Computed values

Q: What does BLYP give for RhSn2 [I4/mcm] (+1% biaxial strain in the (110) plane)?
A: The electronic DOS in a window of about ±0.2 eV centered on the Fermi energy is 0.420 states/eV per atom.

Q: What does mBEEF give for PtSe2Te2Ti [Cm] (on the lattice of ZrPtSe2Te2)?
A: The electronic DOS in a window of about ±0.2 eV centered on the Fermi energy is 0.123 states/eV per atom.

Q: What does r2SCAN+SOC give for BaNiGa2 [Cmcm] (+1.12% shear strain between [001] and [010])?
A: The electronic DOS in a window of about ±0.2 eV centered on the Fermi energy is 0.564 states/eV per atom.

Task: estimate the MS-B86bl result for CoScSi2Ta [C2/m] (+2% biaxial strain in the (010) plane).
Answer: electronic DOS in a window of about ±0.2 eV centered on the Fermi energy 0.675 states/eV per atom

Q: What does DFT (PBEsol) give for Sn3MgS4 [Pm-3m]?
A: The electronic DOS in a window of about ±0.2 eV centered on the Fermi energy is 0.084 states/eV per atom, the VRH shear modulus G is 32.71 GPa, the modulus of elasticity (Hill average) is 83.70 GPa, the elastic stiffness coefficient c11 is 152.2 GPa, the elastic stiffness coefficient c12 is 18.69 GPa and the elastic stiffness coefficient c44 is 19.40 GPa.

Task: estimate the rVV10 result for Nb2VW3 [P4/mmm].
Answer: electronic DOS in a window of about ±0.2 eV centered on the Fermi energy 0.736 states/eV per atom

Task: estimate the WC result for UGe2 [Cmmm].
Answer: electronic DOS in a window of about ±0.2 eV centered on the Fermi energy 1.617 states/eV per atom, spin polarization near the Fermi level 53.87 % and highest spin magnetic moment among all atomic sites 1.416 μB
When it is measured, the ordered moment is 1.4 μB (orthorhombic, for U, quoted from earlier experiment).

Q: What does hybrid DFT (HSE06) give for Cu2Pd3 [R-3m]?
A: The electronic DOS in a window of about ±0.2 eV centered on the Fermi energy is 0.734 states/eV per atom.

Q: What does DFT (r2SCAN) give for CoCuNi2Sn4 [P3m1]?
A: The electronic DOS in a window of about ±0.2 eV centered on the Fermi energy is 0.556 states/eV per atom.

Q: What does DFT (PBEsol) give for URhIn [P-62m] (+0.5% biaxial strain in the (0001) plane)?
A: The electronic DOS in a window of about ±0.2 eV centered on the Fermi energy is 2.047 states/eV per atom, the spin polarization near the Fermi level is 57.61 %, the highest spin magnetic moment among all atomic sites is 1.697 μB, the strain-induced change in total energy is 0.474 meV atom⁻¹ and the mean in-plane stress σ∥ (positive = tensile) is 0.464 GPa.

Task: estimate the DFT (r2SCAN) result for Bi3CoMn [Cmmm].
Answer: electronic DOS in a window of about ±0.2 eV centered on the Fermi energy 0.492 states/eV per atom, spin polarization near the Fermi level -7.38 % and highest spin magnetic moment among all atomic sites 3.978 μB

Task: estimate the DFT (PBEsol) result for LaNi2Pd3 [P6/mmm].
Answer: electronic DOS in a window of about ±0.2 eV centered on the Fermi energy 0.990 states/eV per atom, VRH shear modulus G 61.30 GPa, modulus of elasticity (Hill average) 162.2 GPa, elastic stiffness coefficient c11 223.5 GPa, elastic stiffness coefficient c12 115.6 GPa and elastic stiffness coefficient c13 110.7 GPa